DFT results

r²SCAN+rVV10 predicts that tetragonal BiCaLiTe (P4/nmm, no. 129) has an atomic volume of 27.4 A^3/atom.
r²SCAN+rVV10 predicts that monoclinic calcium tungstate (CaWO4) (P2/c, no. 13) has an atomic volume of 12.4 A^3/atom. Measurements on CaWO4 (I41/a) find a volume of 13.03 Å³/atom (diffraction).
r²SCAN gives TlAgTe (F-43m) an atomic volume of 29.2 A^3/atom. In the lab, TlAgTe (Pnma) shows a volume of 27.44 Å³/atom (diffraction).
r²SCAN predicts that monoclinic GaIn3Sn (P21/m, no. 11) has an atomic volume of 25.3 A^3/atom.
r²SCAN predicts that rhombohedral silver antimonate (AgSbO3) (R-3c, no. 167) has an atomic volume of 11.9 A^3/atom. In experiments on AgSbO3 (Fd-3m), the volume is 13.44 Å³/atom (298 K, diffraction).
r²SCAN predicts that KVF6 (R-3) has an atomic volume of 13.9 A^3/atom.
r²SCAN+rVV10 predicts that Li2Mg3Hg3 (P63/mcm) has an atomic volume of 19.5 A^3/atom.
GGA-PBE predicts that hexagonal Hf2Ru3Si (P63/mmc, no. 194) has an atomic volume of 16.0 A^3/atom.